crystal, space group, case, theory, remark, result, experiment
FeB-type HfSi, Pnma, -, LAK, -, unit-cell parameter a 6.929 Å; unit-cell parameter b 3.790 Å; c 5.260 Å, "a = 6.889, b = 3.772, c = 5.223 Å (diffraction, on the paper's own axes)"
aeschynite-type CaTa2O6, -, on the r2SCAN structure, "r²SCAN with independent particles and HSE06's gap, where absorption reaches 1 per μm", -, theoretical Eg^opt 5.30 eV, CaTa2O6 (phase not stated): band gap = 4.0 eV
V2AlC MAX phase, -, -, PBE+D3, -, unit-cell parameter a 2.868 Å; c 12.984 Å, "a = 2.91, c = 13.14 Å (powder, XRD)"
zinc-blende CdTe, F-43m, -, AM05, -, unit-cell parameter a 6.521 Å, a = 6.478 Å (zinc blende)
TlPbI3, "Cmcm, #63", -, rVV10, -, V/N 42.0 A^3/atom, volume = 40.81 Å³/atom (diffraction)
cotunnite-type BaH2, -, -, PBE, -, enthalpy of formation -0.51 eV per atom, "formation enthalpy = -179 kJ/mol, or -0.617 eV per atom (at 298 K, by solution calorimetry)"
orthoferrite TbFeO3, -, -, B3LYP, in its own antiferromagnetic order; 4f moments left out, magnetization M 0.00 Bohr magnetons per atom, -
LiClO4, "Pnma, #62", -, LAK, -, unit-cell parameter a 8.627 Å; unit-cell parameter b 6.703 Å; c 4.785 Å, "a = 8.657, b = 6.913, c = 4.832 Å (diffraction, on the paper's own axes)"
wolframite-type MnMoO4, -, -, r²SCANh, -, V/N 11.3 A^3/atom, MnMoO4 (C2/m): volume = 14.23 Å³/atom (diffraction)
C15 ZrMo2, Fd-3m, -, SCAN, -, magnetization M 0.00 Bohr magnetons per atom, -
α-BeH2, -, -, r2SCAN, -, enthalpy of formation -0.09 eV per atom, "BeH2 (phase not stated): formation enthalpy = -4.6 kcal/mol, or -0.0665 eV/atom (298.15 K)"
SrCd2Sb2, "P-3m1, #164", -, PBE, -, V/N 31.4 A^3/atom, volume = 30.04 Å³/atom (diffraction)
Pt5Se4, P21/c, -, PBE0, -, V/N 18.5 A^3/atom, volume = 18.35 Å³/atom (diffraction)
LiGaO2, Pna21, -, BLYP, -, V/N 11.4 A^3/atom, volume = 10.75 Å³/atom (diffraction)
LiCa3OsO6, R-3c, -, rev-vdW-DF2, -, enthalpy of formation -2.46 eV per atom, -
cubic SrF2, "Fm-3m, #225", -, PBE, -, elastic stiffness constant C33 116 GPa; elastic stiffness constant C44 28.0 GPa; elastic stiffness constant C66 28.0 GPa, "C44 = 31.28 GPa (fluorite, single crystal, 300 K, ultrasonic)"
CeAl2, "Fd-3m, #227", -, HSE06, -, V/N 21.9 A^3/atom, volume = 21.74 Å³/atom (diffraction)
ZrSe3, P21/m, on the r2SCAN+rVV10 structure, HSE06 with spin-orbit coupling, -, theoretical band gap 0.95 eV, "band gap = 1.1 eV (single crystal, 295 K, optical absorption)"
orthorhombic Fe7C3, "Pnma, #62", -, r²SCANh, -, spin moment at the Fe site 2.70 Bohr magnetons, -
CaTaO2N, "Pmc21, #26", on the r2SCAN structure, G0W0 from PBE, -, theoretical band gap 2.75 eV, "CaTaO2N (alloy, Pnma): band gap = 2.48 eV (diffuse reflectance)"
Bi2ZnB2O7, "Pba2, #32", -, LAK, -, elastic stiffness constant C33 176 GPa; elastic stiffness constant C44 59.4 GPa; elastic stiffness constant C66 51.2 GPa, -
Zr2SnC MAX phase, P63/mmc, -, LAK, -, elastic stiffness constant C33 244 GPa; elastic stiffness constant C44 93.9 GPa; elastic stiffness constant C66 81.4 GPa, -
cotunnite-type BaI2, -, -, r2SCAN, -, unit-cell parameter a 8.995 Å; unit-cell parameter b 5.377 Å; c 10.807 Å, "a = 8.922, b = 5.304, c = 10.695 Å (quoted from Brackett et al., on the paper's own axes)"
α-Nb2C, "Pnma, #62", -, PBEsol, -, enthalpy of formation -0.56 eV per atom, "Nb2C (phase not stated): formation enthalpy = -186.3 kJ/mol, or -0.6436 eV/atom (298 K)"